crystal, symmetry, case, theory, remark, result, measured
Pb4CdS5, R-3m, -, GGA-PBEsol, doubtful, electron effective mass m* 0.24 m₀, -
YCoC2, "Amm2, #38", -, SCAN, doubtful: it includes the strain energy of another functional's geometry, formation energy -0.43 eV atom⁻¹, -
Sc3In2AgSe8, "R3m, #160", -, r²SCAN, -, electron effective mass m* 0.15 m₀, -
RbCdInF6, "P312, #149", -, r2SCAN+D3(BJ)-ATM, -, atomic volume 18.9 Å³/atom, -
Mg4P2O, "I4/mmm, #139", -, LDA, -, electron effective mass m* 0.31 m₀, -
A15 V3Pt, -, -, TM, -, DOS near EF (about ±0.2 eV) 1.429 states/eV per atom, -
Ba3P2O2Te6, "P-3m1, #164", -, WC, doubtful: it includes the strain energy of another functional's geometry, formation energy -1.15 eV atom⁻¹, -
Ge2TiCl8, C2/m, -, LDA, -, atomic volume 23.6 Å³/atom, -
SnS2, "Fd-3m, #227", -, HSE, -, calculated lowest direct band-gap energy E_dir 2.225 eV, SnS2 (P-3m1): smallest direct gap 2.88 eV (optical measurement)
delafossite CuAlO2, R-3m, "+1.6% uniaxial strain along [11-20], other dimensions held", r2SCAN+D4, -, total (electronic + ionic) dielectric constant 9.1, "unstrained CuAlO2 (R-3m): static permittivity 5.5 (single crystal, along c, polarized infrared reflectance)"
KGdTe2, "R-3m, #166", -0.8% uniaxial strain along [0001], r2SCAN0, -, calculated band gap 2.54 eV, -
GaAlBAs3, "P3m1, #156", at 5 GPa, r²SCAN, -, lattice parameter a 3.735 Å; lattice parameter c 9.336 Å; density 4.893 g/cm^3; average nearest-neighbor distance 2.234 Å; shortest Al nearest-neighbour distance 2.350 Å; largest Al–ligand distance in the first coordination shell 2.392 Å, -